According to r2SCAN+rVV10, Tl4Si2Te5Se (P-1) has a lattice contribution to the thermal conductivity along a at 300 K (Boltzmann transport, r2SCAN functional) of 0.28 W/(m K), a BTE-calculated b-direction phonon thermal conductivity κph at 300 K in r2SCAN of 0.20 W/(m K), a phonon thermal conductivity along the c axis at 300 K from r2SCAN Boltzmann transport calculations of 0.23 W/(m K), a κ-weighted median phonon MFP (r2SCAN, BTE, 300 K) of 12.3 nm, an average LTC at 300 K excluding isotope scattering, from r2SCAN Boltzmann transport calculations of 0.24 W/(m K) and a 4-phonon to total scattering rate ratio for heat-carrying modes (phonon BTE, r2SCAN, 300 K) of 22.0 %.
At the DFT-r2SCAN level, MgCo₂O₄ (P4₁22) (remark: without scattering by spins) shows a lattice contribution to the thermal conductivity along a at 300 K (Boltzmann transport, r2SCAN functional) of 30.49 W/(m K), a BTE-calculated b-direction phonon thermal conductivity κph at 300 K in r2SCAN of 30.49 W/(m K), a phonon thermal conductivity along the c axis at 300 K from r2SCAN Boltzmann transport calculations of 32.13 W/(m K), an average LTC at 300 K excluding isotope scattering, from r2SCAN Boltzmann transport calculations of 31.23 W/(m K) and a maximum directional lattice thermal conductivity at 300 K from the Boltzmann transport equation with r2SCAN of 32.13 W/(m K).
At the DFT-r2SCAN level, marcasite-type RuAs₂ (Pnnm) shows a lattice contribution to the thermal conductivity along a at 300 K (Boltzmann transport, r2SCAN functional) of 33.49 W/(m K), a BTE-calculated b-direction phonon thermal conductivity κph at 300 K in r2SCAN of 33.56 W/(m K), a phonon thermal conductivity along the c axis at 300 K from r2SCAN Boltzmann transport calculations of 36.75 W/(m K), a κ-weighted median phonon MFP (r2SCAN, BTE, 300 K) of 47.1 nm, an average LTC at 300 K excluding isotope scattering, from r2SCAN Boltzmann transport calculations of 38.04 W/(m K) and a 4-phonon to total scattering rate ratio for heat-carrying modes (phonon BTE, r2SCAN, 300 K) of 5.8 %. Experimentally, it has a thermal conductivity of 16 W/(m K) (polycrystal, 295 K, laser flash).
According to DFT-r2SCAN, La2Ti2O7 (P21) has a lattice contribution to the thermal conductivity along a at 300 K (Boltzmann transport, r2SCAN functional) of 2.36 W/(m K), a BTE-calculated b-direction phonon thermal conductivity κph at 300 K in r2SCAN of 2.11 W/(m K), a phonon thermal conductivity along the c axis at 300 K from r2SCAN Boltzmann transport calculations of 1.14 W/(m K), a κ-weighted median phonon MFP (r2SCAN, BTE, 300 K) of 8.6 nm, an average LTC at 300 K excluding isotope scattering, from r2SCAN Boltzmann transport calculations of 1.86 W/(m K) and a 4-phonon to total scattering rate ratio for heat-carrying modes (phonon BTE, r2SCAN, 300 K) of 9.7 %.
At the DFT-r2SCAN level, Na5Pr4Ge4O16F (I-4) shows a lattice contribution to the thermal conductivity along a at 300 K (Boltzmann transport, r2SCAN functional) of 1.04 W/(m K), a BTE-calculated b-direction phonon thermal conductivity κph at 300 K in r2SCAN of 1.04 W/(m K), a phonon thermal conductivity along the c axis at 300 K from r2SCAN Boltzmann transport calculations of 1.45 W/(m K), a κ-weighted median phonon MFP (r2SCAN, BTE, 300 K) of 10.7 nm, an average LTC at 300 K excluding isotope scattering, from r2SCAN Boltzmann transport calculations of 1.18 W/(m K) and a 4-phonon to total scattering rate ratio for heat-carrying modes (phonon BTE, r2SCAN, 300 K) of 16.6 %.
At the DFT-r2SCAN level, β-Ga₂Se₃ shows a lattice contribution to the thermal conductivity along a at 300 K (Boltzmann transport, r2SCAN functional) of 5.64 W/(m K), a BTE-calculated b-direction phonon thermal conductivity κph at 300 K in r2SCAN of 4.43 W/(m K), a phonon thermal conductivity along the c axis at 300 K from r2SCAN Boltzmann transport calculations of 6.16 W/(m K), a κ-weighted median phonon MFP (r2SCAN, BTE, 300 K) of 82.2 nm, an average LTC at 300 K excluding isotope scattering, from r2SCAN Boltzmann transport calculations of 5.37 W/(m K) and a 4-phonon to total scattering rate ratio for heat-carrying modes (phonon BTE, r2SCAN, 300 K) of 9.8 %. When Ga2Se3 (sphalerite, F-43m) is measured, the thermal conductivity is 0.51 W/(m K) (300 K, lattice part).
At the r2SCAN+rVV10 level, Tl3PbZrTe4I (P21/c) shows a lattice contribution to the thermal conductivity along a at 300 K (Boltzmann transport, r2SCAN functional) of 0.50 W/(m K), a BTE-calculated b-direction phonon thermal conductivity κph at 300 K in r2SCAN of 0.48 W/(m K), a phonon thermal conductivity along the c axis at 300 K from r2SCAN Boltzmann transport calculations of 0.55 W/(m K), a κ-weighted median phonon MFP (r2SCAN, BTE, 300 K) of 19.1 nm, an average LTC at 300 K excluding isotope scattering, from r2SCAN Boltzmann transport calculations of 0.51 W/(m K) and a 4-phonon to total scattering rate ratio for heat-carrying modes (phonon BTE, r2SCAN, 300 K) of 11.7 %.
At the r2SCAN+rVV10 level, Cs₂ZnSnTe₄ (Cc) shows a lattice contribution to the thermal conductivity along a at 300 K (Boltzmann transport, r2SCAN functional) of 0.28 W/(m K), a BTE-calculated b-direction phonon thermal conductivity κph at 300 K in r2SCAN of 0.28 W/(m K), a phonon thermal conductivity along the c axis at 300 K from r2SCAN Boltzmann transport calculations of 0.19 W/(m K), a κ-weighted median phonon MFP (r2SCAN, BTE, 300 K) of 10.7 nm, an average LTC at 300 K excluding isotope scattering, from r2SCAN Boltzmann transport calculations of 0.25 W/(m K) and a 4-phonon to total scattering rate ratio for heat-carrying modes (phonon BTE, r2SCAN, 300 K) of 24.1 %.